With r2SCAN, we obtain for α-Sn (space group Fd-3m) a volume of 35.2 Å³/atom. Experimentally, it has a volume of 34.19 Å³/atom (diffraction).
With PBE, we obtain for orthorhombic Fe3Co5 (space group Pmm2) (+0.75% strain applied along the [001] axis) a volume of 11.4 Å³/atom.
With WC, we obtain for InGaTe2 (space group I222) (-2% biaxial strain in the (010) plane) (remark: doubtful: the gap is so narrow that the bands may be crossed or inverted) a calculated band gap of 0.03 eV.
With B3LYP, we obtain for trigonal PSe (space group P-3m1) (+2.25% strain applied along the [11-20] axis) (remark: doubtful: the step to a band edge, which was taken from another method's bands, may not hold here) a calculated band gap of 0.51 eV.
Calculations on cubic CdSe (space group F-43m) (lattice parameters set to CdS values) with PBEsol (remark: without LO-TO splitting) yield a top optical phonon of 210 cm-1. As measured, unstrained CdSe (zincblende, F-43m) has a zone-centre TO phonon of 169 cm⁻¹ (300 K).
With PBE, we obtain for LaBiFe2O6 (space group R32) (no spin) (remark: doubtful: it includes the strain energy of another functional's geometry) an energy relative to the ferromagnetic start of 631.6 meV per Fe atom.
With PBEsol, we obtain for orthorhombic Ti2NbCo9 (space group Cmmm) (+2.4% strain applied along the [100] axis) a volume of 11.2 Å³/atom.
Calculations on GeSiO4 (space group P-421m) with r2SCANh yield a calculated smallest direct gap of 4.370 eV.